DFT results

NaAgCl2 (P4/mmm), (110) plane strained biaxially by +1.6% by DFT (PBE) => volume 23.2 Å³ per atom
InSb (Cmcm) by DFT (PBEsol) => density of states N(E) averaged over approximately E_F ± 0.4 eV 0.380 states/eV per atom, energy per atom referenced to the P4/mmm structure -95.77 meV atom⁻¹
Zr2GeSiS2 (P-4m2), (001) plane strained biaxially by -0.8% by LAK => volume 17.8 Å³ per atom
Al2O3 (R3m), -1.2% uniaxial strain along [0001] by rigid-ion Morse (force field) => volume 8.7 Å³ per atom; vs measured: unstrained Al2O3 (R-3c): volume 8.50 Å³/atom (diffraction)
CsBaCrO3 (Cmce) by DFT (r2SCAN) => net magnetic moment μ 0.50 μB per atom
MgCuO2 (Amm2) by PBE+D3(BJ) => density of states N(E) averaged over approximately E_F ± 0.2 eV 0.398 states/eV per atom, average Fermi velocity 3.391 10⁵ m/s
Bi2Te2S (R3m) by PBE+D3(BJ) => unit-cell parameter a 4.265 angstrom, c-axis length 29.11 angstrom, D_calc 7.663 g/cc, average nearest-neighbor distance ⟨d_NN⟩ 2.970 angstrom; vs measured: Bi2Te2S (tetradymite, R-3m): density 7.4 g/cm³ (specific gravity of mineral)
HfTi2TaSi4 (Pmmm), at 4 GPa by DFT (PBEsol) => density of states N(E) averaged over approximately E_F ± 0.2 eV 0.546 states/eV per atom